## orthorhombic Co$_2$Cu$_7$Sn$_3$ (space group Imm2)
MACE-MPA-0 (machine-learned potential) results
incompressibility: 126 GPa

## rock-salt HfN (space group Fm-3m)
MACE-MPA-0 (machine-learned potential) results
volume: 12 Å3/atom
experiment: volume = 11.53 Å³/atom (diffraction)